At the HSE06@PBE level, Sn5Ge3O8 [Cm, no. 8] (at a pressure of 1.5 GPa) shows a calculated lowest direct bandgap of 2.273 eV. According to PBEsol, tantalum(V) nitride [Cmcm, no. 63] ((001)-plane biaxial strain: -1%) has a volume of 12.6 Å3/atom. Measurements on unstrained Ta3N5 (Cmcm) find a volume of 12.73 Å³/atom (diffraction). At the MACE-MPA-0 (machine-learned potential) level, SnCuAg2 [Pmm2, no. 25] shows a volume of 17.9 Å3/atom. At the LAK level, SbTaBi2I2 [P-6m2, no. 187] shows a calculated energy gap of 0.00 eV. According to PBEsol, IrMnTi2 [P4/mmm, no. 123] has a D_calc of 10.51 g/cc, an average nearest-neighbor distance ⟨dNN⟩ of 2.574 Å, a cell parameter a of 2.994 Å, a lattice constant c of 6.047 Å and an average of the 8 shortest interatomic distances from the Ir site of 2.660 Å. At the PBE+U level, FeSr2F6 [Cmce, no. 64] shows a cell parameter a of 16.96 Å, a b-axis lattice constant of 5.810 Å and a lattice constant c of 5.807 Å. At the PBE level, Ge4S3Se [R-3m] (at 1.5 GPa) shows a cell parameter a of 3.854 Å, a lattice constant c of 37.74 Å, a D_calc of 4.778 g/cc and an average nearest-neighbor distance ⟨dNN⟩ of 2.715 Å. At the PBEsol level, Ga3AlO6 [R3, no. 146] ((0001)-plane biaxial strain: +3%) shows a hole effective mass (harmonic mean over directions) of 1.591 m_0. At the LDA level, ScGe2SbTe5 [P3m1, no. 156] shows a volume of 27.8 Å3/atom. According to LDA, Mo4S3Se2Te3 [Pm, no. 6] ((001)-plane biaxial strain: +1%) (remark: doubtful) has an effective mass of electrons of 0.57 m_0. At the SevenNet-0 (machine-learned potential) level, Ga2Pt8Te [P4/mmm, no. 123] shows a stiffness matrix element C44 of 17.11 GPa. According to PBEsol, Ti2GaTlS6 [Pmm2, no. 25] has a maximum distance from Ti to its first-shell neighbors of 2.575 Å. At the PBEsol level, ScAuSe2 [P3m1, no. 156] ((11-20)-plane biaxial strain: -1.2%) shows a volume of 24.3 Å3/atom. According to r2SCAN, Ti2PbSrO6 [P4/mmm, no. 123] has a cell parameter a of 3.920 Å, a lattice constant c of 7.847 Å, a D_calc of 6.700 g/cc, an average nearest-neighbor distance ⟨dNN⟩ of 2.118 Å, a smallest first-neighbour distance of oxygen of 1.948 Å and a maximum distance from O to its first-shell neighbors of 1.976 Å. According to PBEsol, InPd5As [P4/mmm, no. 123] ((001)-plane biaxial strain: -3%) has a cell parameter a of 3.870 Å, a lattice constant c of 7.202 Å, a D_calc of 11.11 g/cc, an average nearest-neighbor distance ⟨dNN⟩ of 2.544 Å, a smallest first-neighbour distance of palladium of 2.467 Å and a maximum distance from Pd to its first-shell neighbors of 2.834 Å. Experimentally, unstrained InPd5As (P4/mmm) has a = 3.986, c = 6.981 Å (powder XRD). According to PBEsol, Rh5B4 [P63/mmc, no. 194] (uniaxially strained by -1.5% along [11-20]) has a volume of 10.7 Å3/atom. Experiment gives unstrained Rh5B4 (P63/mmc) a volume of 10.72 Å³/atom (diffraction).